First-principles data

NbGe2 (I4/mmm); MACE-MPA-0 (machine-learned potential); formation energy -0.30 eV/atom [experiment: NbGe2 (P6222): formation enthalpy = -20.8 kcal/mol, or -0.301 eV/atom (298 K)]
Li3K2I5 (C2/m), strained +5.4% in shear between [001] and [010]; HSE06; computed smallest direct gap 4.891 eV; energy relative to the unstrained cell 2.101 meV/atom; shear stress 0.352 GPa
L12 Ni3Ge (Pm-3m), -4.5% biaxial strain in the (111) plane; MS-PBEl; computed band gap 0.00 eV
CoLaBN (P4/nmm); PBEsol; bulk modulus 178 GPa
PtN2 (Pa-3), +1.5% uniaxial strain along [001]; r²SCAN (remark: without LO-TO splitting); highest zone-center phonon 893 cm-1 [experiment: unstrained PtN2 (Pa-3): highest zone-centre phonon = 892 cm⁻¹ (Raman)]
AlSc2In3N6 (P3m1); PBEsol; bulk modulus 201 GPa
Pt2WV (Cmmm); optB86b-vdW; volume 14.7 Å³/atom
Cd6SeTe5 (R3); HSE06; computed smallest direct gap 1.454 eV; hole mass (harmonic mean over directions) 0.278 m_e
MgGeTe2 (R-3m); PBEsol; lattice constant a 4.209 Å; lattice constant c 20.37 Å; density 5.613 g/cm³; mean distance to the nearest neighbour 2.963 Å
Rb2InBiI6 (R-3), -1.2% biaxial strain in the (11-20) plane; PBEsol (remark: doubtful); mean electronic relative permittivity 7.382; long-wavelength refractive index (mean over directions) 2.717
YScNi4Ga2 (P-6m2); SevenNet-l3i5 (machine-learned potential); elastic constant C44 36.47 GPa; Poisson's ratio (Hill average) 0.350; longitudinal speed of sound in a polycrystal 5.029 km/s; transverse speed of sound in a polycrystal 2.413 km/s; elastic Debye temperature 323.9 K
AlBN2 (P3m1), +6.75% shear strain between [11-20] and [1-100]; HSEsol; computed smallest direct gap 6.100 eV
Cu3VS3Se (R3m); DSH; computed smallest direct gap 2.751 eV
AuFeF6 (R-3), (10-10) plane strained biaxially by +1.6%, remaining dimensions unchanged; r²SCAN; lowest optical phonon at the zone centre (negative if imaginary) 102.0 cm⁻¹
V2ZrHf3N6 (P-6m2); r²SCAN; density of states within about 0.4 eV of the Fermi level 0.486 states/eV per atom
rock-salt PbSe (Fm-3m), -1.2% biaxial strain in the (110) plane; HSE12; computed band gap 0.76 eV [experiment: unstrained PbSe (Fm-3m): band gap = 0.26 eV (295 K, optical absorption edge)]
Pd4Hf3Lu (Cm); HSE06; formation energy -0.84 eV/atom
TaAs (Immm); HSE06; computed band gap 0.00 eV
CaAgAsO4 (I-4); vdW-DF-cx (remark: doubtful: it relaxed to a cell whose proportions differ from the given one's by over 8%); formation energy -1.53 eV/atom
Bi4S5Te (C2/m); PBEsol; lowest optical phonon at the zone centre (negative if imaginary) 25.27 cm⁻¹
TiScN (P-6m2), using the ScZrN cell parameters; PBEsol; resistivity times mean free path, ρλ (along c) 44.52 10⁻¹⁶ Ω m²
Ga3AlNAs3 (Pmm2); GW (G0W0 from HSE06); computed band gap 1.09 eV
AlYSbAsO8 (I-4m2); HSE06+BSE; binding energy of the lowest direct exciton 0.663 eV; refractive index at 589 nm with excitons 2.044
WSiO4 (I41md); PBEsol (remark: without LO-TO splitting); highest zone-center phonon 910 cm-1